First-principles data

Compound & Symmetry & Method & Remark & Highest optical phonon frequency at Γ [cm^-1] & expt. \\
\hline
AgGaSnS4 & I-4 & r2SCANh & without LO-TO splitting & 362 & - \\
wolframite-type MnMoO$_4$ & P2/c, monoclinic & r2SCAN+U+rVV10 & without LO-TO splitting & 829 & MnMoO4 (C2/m): highest zone-centre phonon 944 cm⁻¹ (powder, Raman spectroscopy) \\
O$_5$SiSr$_3$ & I4/mcm, tetragonal & r2SCAN0 & without LO-TO splitting & 974 & - \\
FeMo$_2$O$_8$Tl & P$\bar{3}$, trigonal & r2SCAN+U & without LO-TO splitting & 971 & - \\